Simulation summary

Al5As4Sb (R3m) by PET-MAD-S 1.6 (machine-learned potential) => volume per atom 24.2 Å³/atom
AuAg<sub>9</sub> (P4/mmm) by EAM (force field) => compression modulus 107 GPa
Ba4CaTe5 (R-3m) by DFT-PBEsol => average electron effective mass 0.35 mₑ
AuNi<sub>5</sub> (P4/mmm) by EAM (force field) (remark: without LO-TO splitting) => top zone-centre optical mode 291 cm-1
Ga<sub>2</sub>CdZn<sub>3</sub>P<sub>2</sub>N<sub>8</sub> (P1) by PET-MAD-S 1.6 (machine-learned potential) => volume per atom 11.0 Å³/atom
Sc3Ru2Ga (P4/mmm) by PET-OMat-S (machine-learned potential) => volume per atom 17.4 Å³/atom
SrAg4Sb2 (R-3m) by DFT-PBEsol => volume per atom 22.5 Å³/atom; vs lab value: volume 23.19 Å³/atom (295 K, diffraction)
B<sub>3</sub>As<sub>2</sub>Sb (P3m1) by DFT (r2SCAN) (remark: without LO-TO splitting) => top zone-centre optical mode 697 cm-1
MoGe (P4/nmm) by DFT-PBEsol => compression modulus 202 GPa
GaAlIn₄N₆ (Pm), +1% uniaxial strain along [100] by hybrid DFT (HSE06) => volume per atom 13.9 Å³/atom
Ga<sub>2</sub>Re<sub>2</sub>YC (P4/mmm) by DFT-PBEsol (remark: without LO-TO splitting) => top zone-centre optical mode 610 cm-1
RuNbTi (I4mm) by hybrid DFT (HSE06) => stiffness matrix element C13 144.0 GPa, stiffness matrix element C33 340.3 GPa, stiffness matrix element C44 119.2 GPa, Poisson's ratio (Hill) 0.272, aggregate compressional wave velocity V<sub>P</sub> 6.577 km/s, v<sub>t</sub> (polycrystal) 3.681 km/s
NaLiH4O2BrI (Pm), at 2 GPa by DFT (r2SCAN) => static dielectric constant 9.4
Ga<sub>2</sub>AlMo<sub>3</sub>Sb<sub>3</sub> (Fmm2) by HISS => N(E) within ~0.2 eV of E<sub>F</sub> 0.040 states/eV per atom
PtLi<sub>2</sub>O<sub>3</sub> (C2/m) by r2SCAN+D3(BJ) => formation energy per atom -1.53 eV per atom
AlScO<sub>3</sub> (Pm-3m) by SevenNet-l3i5 (machine-learned potential) => formation energy per atom -2.83 eV per atom
BaKSeCl (P4/mmm) by DFT (r2SCAN) (remark: doubtful) => direction-averaged hole mass m<sub>h</sub> (harmonic mean) 0.555 mₑ
BaO (P6<sub>3</sub>/mmc), under 6 GPa by DFT-PBEsol (remark: without LO-TO splitting) => top zone-centre optical mode 307 cm-1; vs lab value: BaO (Fm-3m) at ambient pressure: highest zone-centre phonon 146 cm⁻¹ (infrared TO mode)
tetragonal KCsLiVTe₄ (No. 82) by DFT (r2SCAN) => average electron effective mass 1.35 mₑ
Zn<sub>2</sub>SrF<sub>6</sub> (C2/m), biaxially strained by -2.4% in the (001) plane by DFT (r2SCAN) => unit cell dimension a 9.943 Å, lattice constant b 3.914 Å, unit cell dimension c 7.425 Å, ρ<sub>calc</sub> 4.291 g/cc, average nearest-neighbour interatomic distance 2.032 Å, shortest Zn nearest-neighbour distance 1.977 Å
Mo6AlGe (Pm-3) by PET-OMat-S (machine-learned potential) => formation energy per atom -0.20 eV per atom
PbIn<sub>2</sub>GeTe<sub>2</sub> (Cm), (001)-plane biaxial strain: +3%, cell clamped out of plane by DFT (LDA) => energy difference ΔE with respect to the unstrained lattice 15.16 meV/atom, half-trace of the in-plane stress tensor (compression negative) 2.258 GPa
MnCs<sub>2</sub>Cl<sub>5</sub>Br (I4mm) by DFT (r2SCAN) (remark: doubtful) => average electron effective mass 1.06 mₑ
zinc-blende ZnSe (F-43m) by DFT (r2SCAN) => Tr(κ<sub>L</sub>)/3 at room temperature 20.38 W m⁻¹ K⁻¹, mean phonon thermal conductivity κ<sub>ph</sub> at room temperature, excluding phonon-isotope scattering 21.63 W m⁻¹ K⁻¹; vs lab value: thermal conductivity 19 W/(m K) (sphalerite)
AgCu<sub>4</sub> (C2/m) by PET-OMat-S (machine-learned potential) => volume per atom 13.0 Å³/atom
Ag<sub>2</sub>MgSiS<sub>4</sub> (I-42m) by DFT (r2SCAN) => unit cell dimension a 5.461 Å, unit cell dimension c 11.60 Å, ρ<sub>calc</sub> 3.806 g/cc, average nearest-neighbour interatomic distance 2.281 Å
AgKAsCl<sub>6</sub> (C2) by DFT (r2SCAN) => frequency of the lowest Γ-point optical mode (negative values denote imaginary frequencies) 29.00 cm-1
Pd8Al (I4/mmm) by PET-MAD-S 1.6 (machine-learned potential) => formation energy per atom -0.32 eV per atom
SbSBr (C2/m), under 8 GPa by MACE-MPA-0+D3(BJ) (machine-learned potential) (remark: without LO-TO splitting) => top zone-centre optical mode 346 cm-1
SnZrAl<sub>6</sub> (Amm2) by PET-OMat-S (machine-learned potential) (remark: without LO-TO splitting) => top zone-centre optical mode 310 cm-1
BaHfS3 (C2/m) by DFT (r2SCAN) => formation energy per atom -2.12 eV per atom
AgCu<sub>2</sub>Ru<sub>3</sub> (P3m1) by LDA (VWN) => magnetic moment per atom 0.00 Bohr magnetons per atom